With PBEsol, we obtain for delafossite AgAlO₂ (space group R3̄m) (biaxially strained by +2.4% in the (101̄0) plane) a theoretical E_gap of 1.2 eV. Experimentally, unstrained AgAlO2 (3-layer polytype, R-3m) has a band gap of 3.2 eV (powder, diffuse reflectance).

With HSE06, we obtain for HgS (space group P63mc) (on the lattice of HgSe) a theoretical E_gap of 0.3 eV. Experimentally, unstrained HgS (P3221) has a band gap of 2.27 eV (roughly, an optical gap, at an unstated temperature).

Calculations on monoclinic Ag1 Au2 Cu2 (space group C2/c) (+1.5% (001) biaxial strain, out-of-plane dimension fixed) with HSE06 yield a theoretical E_gap of 0.0 eV.

With HSE06, we obtain for cubic Au1 Cu4 Er1 (space group F4̄3m) (+2.4% (001) biaxial strain, out-of-plane dimension fixed) a theoretical E_gap of 0.0 eV.

With r2SCAN, we obtain for InGa2Al2P5 (space group Imm2) (on the lattice of InGa2Al2As5) a theoretical E_gap of 1.6 eV.

With SCAN0, we obtain for Sn2Ge3Se2Te3 (space group R3m) a theoretical E_gap of 1.0 eV.

Calculations on cubic Ni5 Sc1 (space group F4̄3m) with TPSS yield a theoretical E_gap of 0.0 eV.

With RS-DDH, we obtain for rhombohedral Ga3 Gd1 O6 (space group R3) a theoretical E_gap of 4.9 eV.

Calculations on W3Ru (space group Pm-3n) with HSE06 yield a theoretical E_gap of 0.0 eV.

With LDA (VWN), we obtain for Cs2SrF4 (space group I4/mmm) (at 1 GPa) a theoretical E_gap of 5.5 eV.

Calculations on trigonal As1 Ge1 In1 S1 (space group P3m1) with HSE06+D3(BJ) yield a theoretical E_gap of 1.1 eV.

With r2SCANh+SOC, we obtain for Cd2HgSe2S (space group Cm) a theoretical E_gap of 1.0 eV.

Calculations on orthorhombic In1 O4 Ta1 (space group Cmmm) (biaxially strained by +4.5% in the (001) plane) with HSE06 yield a theoretical E_gap of 3.8 eV.

With HSE06, we obtain for triclinic ordered Zr₀.₂₅Ti₀.₇₅S₂ (space group P1) a theoretical E_gap of 1.0 eV.

Calculations on ScZrV2Sb2 (space group I4mm) with HSE06 yield a theoretical E_gap of 0.0 eV.

Calculations on Rb2NaRhI4Br2 (space group C2/m) with TASK yield a theoretical E_gap of 1.8 eV.